r2SCAN meta-GGA run on tetragonal LaPdPtGa2 (P4/nmm, tetragonal) finished: number of electrons in occupied 5d states per La atom = 2.0, lanthanum 5d band centre (filled states only, Fermi level at zero) = -2.65 eV, number of electrons in occupied 4f states per La atom = 0.2, lanthanum 4f band centre (filled states only, Fermi level at zero) = -1.96 eV, number of electrons in occupied 4d states per Pd atom = 9.3, palladium 4d band centre (filled states only, Fermi level at zero) = -3.39 eV
r2SCAN meta-GGA run on Mg2NiSn2 (C2/m) finished: wavelength at the reflectance minimum = 740 nm, reflectance R(λ_dip) = 52 %
r2SCAN+U run on cubic K2BiPuO6 (Fm-3m, cubic) finished: hull distance = 28 meV atom⁻¹, ρ = 6.55 g cm⁻³
r2SCAN meta-GGA run on tetragonal Tl4CdV5O15Cl (P4, tetragonal) finished: elastic modulus c11 = 103 GPa, elastic modulus c12 = 51.1 GPa, elastic modulus c13 = 23.0 GPa, elastic modulus c33 = 26.3 GPa, elastic modulus c44 = 13.4 GPa, elastic modulus c66 = 26.1 GPa
r2SCAN meta-GGA run on Mg3Rh4Al (P4/mmm) finished: average net Bader charge per Mg atom = 1.59 e, average net Bader charge per Rh atom = -1.69 e, average net Bader charge per Al atom = 2.00 e
r2SCAN meta-GGA run on rhombohedral BaCa6O(PO4)4 (R-3m, rhombohedral) finished: electron effective mass for density of states calculations = 0.63 m0, conduction band effective density of states N_c at room temperature = 1.3e+19 cm⁻³, spacing of the two lowest CBs = 0.97 eV, m_h* = 15 m0, hole density-of-states effective mass = 26 m0, effective density of states for holes at room temperature = 3.3e+21 cm⁻³
r2SCAN meta-GGA run on Mg12InSn3 (P4/mmm) finished: width of the photon-energy range with hyperbolic dispersion = 0.00 eV, ⟨ε_2^inter⟩ (800–2500 nm) = 30
HSE06 hybrid DFT run on stishovite (silica) (P4_2/mnm, tetragonal) finished: theoretical energy band gap = 7.7 eV [observed: optical gap = 8.75 eV (single crystal, 290 K, optical absorption threshold)]
r2SCAN meta-GGA run on trigonal Mg2Pd4In3 (P-3m1, trigonal) finished: main component V_zz of the EFG tensor at Mg = 0.52 ×10²¹ V/m², asymmetry parameter of the electric field gradient at Mg = 0.00, absolute value of the nuclear quadrupole coupling constant of magnesium = 2.49 MHz, highest Mg NQR frequency = 0.747 MHz
r2SCAN shifted to the HSE06 gap run on orthorhombic Sn2(PO4)Cl (tin(II) chloride phosphate) (Ama2, orthorhombic) finished: n (E ∥ a, λ = 589 nm) = 2.04, real part of the refractive index for E ∥ b at 589 nm = 2.17, n_c(589 nm) = 2.07
r2SCAN meta-GGA run on tetragonal Na3ZnH5 (I4/mcm, tetragonal) finished: formation energy per atom = -0.2 eV/atom
r2SCAN+rVV10 run on trigonal KBaYBr6 (P-31c, trigonal) finished: V/N = 38 A^3/atom
r2SCAN+rVV10 run on TlCaSCl (R3m) finished: electron effective mass for density of states calculations = 2.6 m0, conduction band effective density of states N_c at room temperature = 1.1e+20 cm⁻³, spacing of the two lowest CBs = 1.07 eV, m_h* = 0.83 m0, hole density-of-states effective mass = 0.98 m0, effective density of states for holes at room temperature = 2.4e+19 cm⁻³
r2SCAN meta-GGA run on tetragonal PdCu4Ga4 (I4/mmm, tetragonal) finished: volume-specific absorption cross-section σ_abs/V of a small sphere in H₂O (400–700 nm) = 15 μm²/μm³, volume-specific absorption cross-section σ_abs/V of a small sphere in H₂O (700–1350 nm) = 2.6 μm²/μm³
r2SCAN meta-GGA run on orthorhombic Mg6Rh5Au (Cmmm, orthorhombic) finished: real part of the relative permittivity at 633 nm = -9.4, imaginary permittivity ε″ at 633 nm = 16
r2SCAN meta-GGA run on tetragonal BaRh2InGa (P4/nmm, tetragonal) finished: formation energy per atom = -0.6 eV/atom